Calculations on PbGe3Se2Te2 (Cm, #8) with HSE yield a cell volume per atom of 27.4 Å3/atom.
Calculations on FrK3I4 (Cmmm, #65) with GGA-PBEsol yield a cell volume per atom of 47.1 Å3/atom.
With r2SCAN+D3(BJ), we obtain for SnS2 (R-3m, #166) a cell volume per atom of 23.0 Å3/atom.
Calculations on Zr6Ta3Ir2Rh (Cmmm, #65) with HSE yield a cell volume per atom of 18.9 Å3/atom.
With mBEEF, we obtain for alpha-CaF2 a cell volume per atom of 14.0 Å3/atom. Experimentally, it has a volume of 13.59 Å³/atom (diffraction).
With GGA-PBEsol, we obtain for Ba2Mn2FeCoP4 (C222) (at 9 GPa) a cell volume per atom of 16.0 Å3/atom.
With GGA-PBEsol, we obtain for TiTaMnNi (F-43m, #216) (-0.5% biaxial strain in the (001) plane) a cell volume per atom of 13.4 Å3/atom.
Calculations on Al2BP3 (P3m1, #156) (-1% biaxial strain in the (0001) plane) with vdW-DF-cx yield a cell volume per atom of 17.3 Å3/atom.